Computed values

cubic Pt6PbSn (#225) by r2SCAN → G 55 GPa, Young's modulus E 151 GPa
monoclinic SnRuTe (#14) by r2SCAN+rVV10 → theoretical band-gap energy 0.3 eV
monoclinic ZrS (#12) by r2SCAN → E_f -1.6 eV per atom
InCl (F-43m) by r2SCAN+rVV10 → theoretical band-gap energy 2.4 eV
monoclinic In8SeS5Cl6 (#8) by r2SCAN+rVV10 → density ρ 4.39 g/cm³, decomposition energy (negative if stable) 84 meV per atom, cohesive energy of the solid 3.28 eV per atom
monoclinic Ga3BN4 (#8) by HSE06 → theoretical minimum vertical gap between the valence and conduction bands 3.64 eV
orthorhombic SrCaSi (#62) by r2SCAN → shallow-donor binding energy in the hydrogenic effective-mass approximation 8.5 meV, donor Bohr radius 33.3 angstrom, effective static dielectric constant seen by a point charge 24.5
hexagonal LaCu9Cd2 (#194) by r2SCAN → density ρ 8.76 g/cm³, decomposition energy (negative if stable) 11 meV per atom, cohesive energy of the solid 3.53 eV per atom, N(E_F) 0.38 per eV per atom
orthorhombic SrTi2O5 (#65) by a learned potential, on a structure that the potential relaxed and DFT didn't → volume after relaxation with a machine-learning interatomic potential instead of DFT 11.35 Å3/atom, MLIP formation energy (MLIP-relaxed structure, no DFT relaxation) -3.322 eV per atom, machine-learned force field energy above the hull of competing phases (MLFF-optimised geometry, not optimised by DFT) 72 meV per atom [expt.: SrTi2O5 (Cmm2): volume 24.65 Å³/atom (diffraction)]
rhombohedral CdAlSbSe (#160) by QSGW with the vertex → E_g (QSGW with vertex corrections) 1.69 eV, vertex-corrected QSGW direct band gap 1.69 eV
cubic YIrSi (#198) by r2SCAN → density ρ 8.55 g/cm³, decomposition energy (negative if stable) 63 meV per atom, cohesive energy of the solid 6.38 eV per atom, N(E_F) 0.24 per eV per atom
LuY5ZrN6F2 (R3m) by r2SCAN+rVV10 → E_f -2.4 eV per atom
orthorhombic CaNi (#63) by r2SCAN → magnetic moment per atom 0.0 μB/atom
VMn5RhIr5Pd (I4mm) by r2SCAN → max. atomic moment 3.81 Bohr magnetons, magnetisation μ_0M 0.00 T, magnitude of the spin polarisation of the Fermi-level density of states 0.00 %, energy of the lowest non-ferromagnetic order relative to the ferromagnetic state -184 meV per magnetic atom
tetragonal Mn3Os2Ir4 (#139) by r2SCAN → volume 14 Å3/atom
tetragonal IrPt3Si2 (100) (#115) by PBEsol → surface energy per unit area 2.1 J/m^2
monoclinic GaTa2Te2 (#12) by r2SCAN → E_f -0.3 eV per atom
rhombohedral TlAsF6 (#166) by r2SCAN → G 7 GPa, Young's modulus E 19 GPa
hexagonal TaOI3 (10-10) (#193) by r2SCAN+rVV10 → surface energy per unit area 0.1 J/m^2
tetragonal YGeCl (001) (#129) by r2SCAN+rVV10 → surface energy per unit area 0.3 J/m^2
monoclinic Sc5Te6Se2 (#12) by r2SCAN+rVV10 → density ρ 5.13 g/cm³, decomposition energy (negative if stable) 76 meV per atom, cohesive energy of the solid 4.64 eV per atom, N(E_F) 0.28 per eV per atom
In2GeTe (P-4m2), face: (0 0 1) by r2SCAN+rVV10 → mean surface energy of the equilibrium morphology 0.58 J/m^2, percentage area of the main crystallographic form in the equilibrium habit 57 %, flatness of the Wulff construction 1.04, elongation of the equilibrium morphology 1, sphericity (Wulff construction) 0.95, formation energy ΔE_f for a 5 nm crystallite -0.053 eV per atom
orthorhombic NiCu4Zn (#65) by r2SCAN → theoretical band-gap energy 0.0 eV
monoclinic BiMg16As7N24 (#6) by r2SCANh → volume 12 Å3/atom
trigonal Pt2In3 (#164) by r2SCAN → magnetic moment per atom 0.0 μB/atom
hexagonal SrMoN2 (#194) by r2SCAN → bulk modulus B_0 213 GPa
CaY8Mn7O24 (P-1) by r2SCAN+U → bulk modulus B_0 171 GPa
cubic CsRu(CN)3 (#225), non-spin-polarized by r2SCAN → E_f -0.2 eV per atom
Hf4TaN4 (I4/m), (310) surface by r2SCAN → surface energy per unit area 1.8 J/m^2
V2O5 (Fdd2) by r2SCAN+rVV10 → volume 16 Å3/atom [expt.: V2O5 (Pmmn): volume 12.65 Å³/atom (diffraction)]
cubic SrErPt4 (110) (#216) by r2SCAN → work function Φ 3.4 eV
trigonal Be3AlN3 (0001) (#162) by r2SCAN → IP 4.6 eV